Computed values

| compound | space group | case | method | theoretical energy gap [eV] | experiment |
|---|---|---|---|---|---|
| Al6 Nb1 Ni2 W3 | R3m | - | DFT-r2SCAN | 0.00 | - |
| Ba1 Ca1 H1 P1 | P63mc | - | DFT-r2SCAN | 2.01 | - |
| ZnSiN2 | R-3m | - | HSE06@PBE | 3.64 | - |
| ScGaWO6 | P-31c | - | DFT-HSE06 | 3.72 | - |
| Al1 B1 N1 P1 | Pmm2 | - | DFT-PBEsol | 0.00 | - |
| Al3 Co1 Ni1 Ru1 | P4mm | biaxially strained by +1% in the (001) plane | DFT-PBEsol | 0.00 | - |
| ordered GaP0.6As0.4 | Imm2 | - | HISS | 2.33 | GaP0.6As0.4 (alloy, F-43m): band gap 2.1 eV (300 K) |
| CuAu-ordered Ga2AsP | P-4m2 | - | DSH | 1.96 | GaP0.5As0.5 (alloy, F-43m): band gap 2.05 eV |
| ZrV4W | F-43m | at 9 GPa | DFT (LDA) | 0.00 | - |
| cubic Nb3Sn | - | - | v2-sregTM | 0.00 | band gap 0 eV (A15, a metal, no gap) |
| Cl2 O2 Sn2 Zn1 | C2/m | - | DFT (LDA) | 2.00 | - |
| Ca1 Se3 Sr2 | P-3m1 | constrained to the Sr2CaS3 lattice | DFT-HSE06 | 2.73 | - |